Simulation summary

Ga$_4$TeSe$_3$ [Cm, No. 8], +0.8% uniaxial strain along [010]; PBEsol0; calculated minimum direct energy gap 2.028 eV
ZnN [F$\bar{4}$3m, No. 216], on the lattice of CoN; optB88-vdW; average DOS within approximately ±0.2 eV of the Fermi level 0.625 states/eV per atom; average electron speed at the Fermi level 5.327 10⁵ m/s
NbF$_4$ [I4/mmm, No. 139], +1% biaxial strain in the (001) plane; LDA; average volume per atom 12.0 Å³ per atom
TiAu$_4$ [Pnma, No. 62], +0.75% biaxial strain in the (001) plane; r2SCAN; a-axis length 5.018 Å; unit-cell parameter b 4.852 Å; lattice parameter c 14.08 Å; crystal density 16.19 g/cc; mean distance to the closest neighbouring atom 2.775 Å; minimum distance from Au to its nearest neighbors 2.761 Å
BeZn$_4$Se$_5$ [I$\bar{4}$, No. 82]; r2SCAN; direction-averaged hole mass m$_h$ (harmonic mean) 0.318 m_e
UCu$_2$Si$_2$ [I4/mmm, No. 139]; PBEsol; magnetic moment 0.00 μB per atom [experiment: saturation moment per atom = 0.35 μB (single crystal, 2 K, magnetisation)]
BaMgAg$_2$Al [I$\bar{4}$m2, No. 119], +1% uniaxial strain along [110], other dimensions held; MACE-MPA-0 (machine-learned potential); strain energy E$_s$ 0.382 meV atom⁻¹; uniaxial stress σ (positive in tension) 0.473 GPa
CrPt2 [Immm]; HSE06 (remark: not the ground state; doubtful); calculated energy band gap 0.00 eV